Formula  Symmetry  Case  Theory  Result  measured
rocksalt titanium mononitride  Fm-3m, No. 225  -0.75% biaxial strain in the (001) plane  DFT (LDA)  lowest optical phonon at the zone centre (negative if imaginary) 545.2 cm⁻¹  -
spinel nickel cobalt sulfide  -  -  DFT-PBEsol  volume 13.9 Å³/atom  -
half-Heusler LuNiSb  F-43m, No. 216  -  LAK  volume 20.9 Å³/atom  volume 20.04 Å³/atom (diffraction)
β-mercurous molybdate  -  +0.8% uniaxial strain along [001]  r2SCAN+D3(BJ)  volume 17.6 Å³/atom  -